Computed values

According to DFT-HSE06, beta-MgMoO$_{4}$ (#12) has an average volume per atom of 13.4 Å³ per atom. As measured, MgMoO4 (C2/m) has a volume of 13.23 Å³/atom (293 K, diffraction).

According to DFT-r2SCAN, Cu4SnGe (Cmcm) has an E$_{f}$ of 0.03 eV atom⁻¹.

At the DFT-r2SCAN level, luzonite-type InGa$_{3}$As$_{4}$ shows a net magnetic moment μ of 0.00 μB/atom.

At the HSE06, as a correction to r²SCAN+rVV10 level, the (001) face of Ag$_{2}$ZnSiSe$_{3}$S (#8) shows an ionization potential from the HSE06 hybrid functional of 4.97 eV and a HSE06 electron affinity of 3.30 eV.

According to DFT-r2SCAN, Mn3FeGa2 (Cm) (remark: 76% if the elements aren't told apart) has a percentage of total facet area from the dominant form in the equilibrium morphology of 39 %.

According to DFT-r2SCAN, LaV$_{3}$O$_{9}$ (lanthanum vanadium oxide) (#11) has a net magnetic moment μ of 0.00 μB/atom.

At the DFT-r2SCAN level, β-Ga$_{2}$Se$_{3}$ shows a calculated minimum direct band gap of 1.62 eV. Experiment gives it a band gap of 2.28 eV (optical absorption edge).

At the r²SCAN+rVV10 level, Bi2AsTe (R-3m) shows a shear modulus μ of 16 GPa and a Young's modulus of elasticity of 44 GPa.

At the r²SCANh level, Y$_{12}$Bi$_{3}$SbO$_{28}$ (#12) shows an average volume per atom of 13.6 Å³ per atom.

According to r²SCAN+rVV10, YInS$_{2}$ (yttrium indium sulfide) (#166) has a shear modulus μ of 27 GPa and a Young's modulus of elasticity of 69 GPa.

At the DFT-r2SCAN level, the (011) face of Al$_{16}$Ti$_{7}$NbO$_{40}$ (aluminum titanium niobium oxide) (#42) shows a γ$_{surf}$ of 1.01 J/m².

According to DFT-r2SCAN, SrB$_{4}$O$_{7}$ (#31) has an average electron effective mass of 1.53 m_0.

At the r²SCAN+rVV10 level, HoCoGa$_{3}$Ge (holmium cobalt gallium germanide) (#139) shows a shear modulus μ of 53 GPa and a Young's modulus of elasticity of 134 GPa.

At the an optimally tuned hybrid (PBE-based, with a spin-orbit correction) level, CsTaI$_{6}$ (cesium tantalum iodide) (#15) shows a calculated energy difference ΔE$_{g}$ between the smallest direct and fundamental band gaps using the optimally tuned (OT) hybrid of 0.00 eV.

At the r²SCAN+rVV10 level, the (001) face of SrZnO$_{2}$ (strontium zinc oxide) (#62) shows an ionization energy (IE) calculated with a semilocal XC functional of 5.69 eV and a semi-local DFT electron affinity (EA) of 2.92 eV.

At the r²SCAN+rVV10 level, Hf$_{2}$Te$_{3}$ (hafnium telluride) (#148) shows a shear modulus μ of 40 GPa and a Young's modulus of elasticity of 99 GPa.

According to DFT-r2SCAN, the (010) surface of SrAuIn2 (Cmcm) has a work function of 2.77 eV.

According to DFT-r2SCAN, B2 CoGa (#221) has a shear modulus μ of 93 GPa and a Young's modulus of elasticity of 239 GPa.

At the DFT-r2SCAN level, Pd$_{4}$AlSb (palladium aluminum antimonide) (#62) shows a net magnetic moment μ of 0.00 μB/atom.

At the r²SCAN, against HSE06's band edges level, interstitial Co in gamma-Y2Si2O7 (P21/c) shows an E$_{C}$ − E$_{D}$ of 1.73 eV, an acceptor CTL w.r.t. VBM of 5.39 eV and an ionisation energy of the defect's deepest level with respect to the closer band edge of 2.94 eV.

At the r²SCAN+rVV10 level, Cu3InTe4 (I-42m) shows a net magnetic moment μ of 0.00 μB/atom.

At the DFT-r2SCAN level, Pr15InI16O80 (C2) shows a ρ of 5.57 g/cm^3 and an energy above the convex hull of competing phases of 68 meV atom⁻¹.

At the band alignment (HSE06, as a correction to r²SCAN+rVV10) level, the (110) face of MgTe (magnesium telluride) (#216) (atoms: as cut, against: water) shows a height of the HSE06 conduction band edge above the water reduction level at pH 7 of 1.86 eV, an OER driving force of photogenerated holes at pH 7 from HSE06 of 0.25 eV and a lower of the HSE06 driving forces for hydrogen and oxygen evolution at pH 7 of 0.25 eV.

According to r²SCANh, spinel Y$_{2}$ZnS$_{4}$ has an E$_{f}$ of -1.99 eV atom⁻¹.